DFT results

Task: estimate the HSE result for rock-salt CdS [Fm-3m] (+1% uniaxial strain along [110], other dimensions held).
Answer: theoretical VBM–CBM gap 1.20 eV
As measured, unstrained CdS (wurtzite, P63mc) has a band gap of 2.42 eV (at Γ).

Q: What does r²SCAN give for Ge5Si7 [P3m1]?
A: The harmonic average of the effective mass of holes over crystal directions is 0.164 m0.

Q: What does BLYP give for Ga2Se2Te [I41md] (+4.5% biaxial strain in the (100) plane)?
A: The average volume per atom is 35.9 Å^3/atom.
In the lab, unstrained Ga2Se2Te (I41md) shows a volume of 28.26 Å³/atom (diffraction).

Task: estimate the GGA-PBEsol result for B2AsSb [R3m] (+1.5% axial strain in the [1-100] direction).
Answer: E_strained − E_unstrained 2.589 meV/atom and axial stress under uniaxial loading (tensile positive) 3.516 GPa

Task: estimate the GGA-PBEsol result for ScCuS2 [I-42d].
Answer: average volume per atom 20.2 Å^3/atom
Measurements on ScCuS2 (P3m1) find a volume of 18.40 Å³/atom (diffraction).

Task: estimate the r²SCAN result for AuZrBeLi [F-43m].
Answer: isotropic average of the lattice thermal conductivity tensor at 300 K 8.827 W/mK and average lattice thermal conductivity of the isotopically pure crystal at 300 K 9.125 W/mK

Q: What does HSE give for ZnLiY4 [P4/mmm]?
A: The average volume per atom is 27.7 Å^3/atom.

Q: What does GGA-PBEsol give for InVHfN [P-3m1]?
A: The electrical resistivity at 300 K is 48.6 uOhm cm.

Q: What does r²SCAN give for CdAsP [C2] (remark: without LO-TO splitting)?
A: The ω_max(Γ) is 434 cm^-1.

Q: What does GGA-PBEsol give for IrTaGe [P-62m]?
A: The average volume per atom is 15.3 Å^3/atom.

Task: estimate the GGA-PBEsol result for ZnMoO4 [P21/c] (-1.5% biaxial strain in the (001) plane).
Answer: theoretical VBM–CBM gap 4.23 eV
Measurements on unstrained ZnMoO4 (wolframite, P2/c) find a band gap of 3.22 eV.

Q: What does GGA-PBEsol give for Ni3Mg2Si Laves phase (remark: without LO-TO splitting)?
A: The ω_max(Γ) is 434 cm^-1.

Task: estimate the evGW0@PBEsol result for Ba2AlTaO6 [Fm-3m] (at 10 GPa).
Answer: theoretical lowest direct bandgap 5.629 eV

Task: estimate the PET-MAD-S 1.6 (machine-learned potential) result for Ag4Cu3AuSb4 [I-42m].
Answer: average volume per atom 19.5 Å^3/atom

Task: estimate the GGA-PBEsol result for SnAu2Sb2 [C2/m].
Answer: average volume per atom 23.5 Å^3/atom

Q: What does SevenNet-l3i5 (machine-learned potential) give for MnYSi [P4/nmm]?
A: The formation energy from the elements is -0.61 eV/atom.